1. cubic Nb₃Ru in Pm-3n: MS2 average DOS within approximately ±0.2 eV of the Fermi level 0.684 states/eV per atom
2. trigonal CaMg₂Te₃ in P-3m1: GGA-PBEsol heat of formation -1.10 eV/atom
3. InGa5As6 in Pmm2, on the lattice of InGa5P6: HSE computed smallest direct gap 1.759 eV
4. orthorhombic Al₂MnY in Cmcm: PET-OMat-S (machine-learned potential) VRH shear modulus G 43.72 GPa, Young's modulus E in the Hill approximation 108.1 GPa, VRH Poisson's ratio 0.237, v_L (polycrystal) 5.402 km s⁻¹, polycrystalline transverse sound velocity 3.173 km s⁻¹, Debye temperature derived from elastic moduli 393.0 K
5. tetragonal AgPdSn₂ in P4/mmm, constrained to the AgInSn₂ lattice: HSE computed band gap 0.00 eV
6. PtAg3 in Pm-3m: rVV10 frequency of the lowest Γ-point optical mode (negative values denote imaginary frequencies) 105.0 1/cm
7. trigonal AgBr₆NaPt in P312: r²SCAN+rVV10 computed band gap 0.78 eV
8. trigonal Au₂Ga₂ScSr in P-3m1: GGA-PBEsol atomic volume 21.1 Å3/atom
9. tetragonal RuY₃Zn₂ in P4/mmm: HSE (remark: without LO-TO splitting) highest Γ-point phonon frequency 200 1/cm
10. tetragonal Cu₃Ti in I4/mmm, constrained to the TiAl₃ lattice: GGA-PBEsol average DOS within approximately ±0.2 eV of the Fermi level 0.980 states/eV per atom, average Fermi velocity 2.420 10⁵ m/s, spin polarisation near the Fermi level 20.86 %, largest single-site spin moment (m_max) 0.404 Bohr magnetons
11. L12 Fe₃Ga, +2% biaxial strain parallel to (001): optB86b-vdW (remark: without LO-TO splitting) highest Γ-point phonon frequency 298 1/cm
12. trigonal Rh₃Y₂Zr in P-3m1: N12 average DOS within approximately ±0.2 eV of the Fermi level 0.664 states/eV per atom
13. rhombohedral Ga₅Zn₃ in R-3m: GGA-PBEsol bulk modulus B 67 GPa
14. LiScCu4 in F-43m: HSE (remark: without LO-TO splitting) highest Γ-point phonon frequency 330 1/cm
15. tetragonal ordered KMgP₀.₅As₀.₅ in P4mm: PET-OMAD-S (machine-learned potential) bulk modulus B 29 GPa
16. orthorhombic indium antimonate in Cmcm, constrained to the InAsO₄ lattice: HSE average nearest-neighbor distance ⟨d_NN⟩ 1.893 Å, average Sb-site bond length (4 nearest neighbors) 1.860 Å
17. tetragonal Ni₄W in I4/mmm, constrained to the WRh₄ lattice: LAK magnetic moment per atom 0.64 μ_B/atom
18. Sc2O3 in R-3, on the lattice of In2O3: HSE computed band gap 5.57 eV; vs experiment: unstrained Sc2O3 (Ia-3): band gap 6.3 eV
19. monoclinic ordered Mg₀.₇₅Zn₀.₂₅Te in Cm: r²SCAN heat of formation -0.92 eV/atom
20. tetragonal As₂In₄NSb in I-42m, external pressure of 0.5 GPa: DFT-LDA frequency of the lowest Γ-point optical mode (negative values denote imaginary frequencies) 49.35 1/cm
21. tetragonal Bi₂MgRb₂Sr in P-4m2, constrained to the Cs₂SrMgBi₂ lattice: MACE-MPA-0 (machine-learned potential) (remark: without LO-TO splitting) highest Γ-point phonon frequency 149 1/cm
22. tetragonal PtW₂ in I4/mcm: HSE bulk modulus B 303 GPa
23. tetragonal Br₃ClF₄Rb₂Sc₂ in I4mm: HSE v_L (polycrystal) 4.547 km s⁻¹, polycrystalline transverse sound velocity 2.546 km s⁻¹, Debye temperature derived from elastic moduli 288.5 K
24. tetragonal Te₂Ti₃ in I4/mmm: rVV10 average DOS within approximately ±0.2 eV of the Fermi level 0.904 states/eV per atom, VRH shear modulus G 29.89 GPa, Young's modulus E in the Hill approximation 74.83 GPa, elastic tensor component C11 142.5 GPa, elastic tensor component C12 61.27 GPa, elastic tensor component C13 14.01 GPa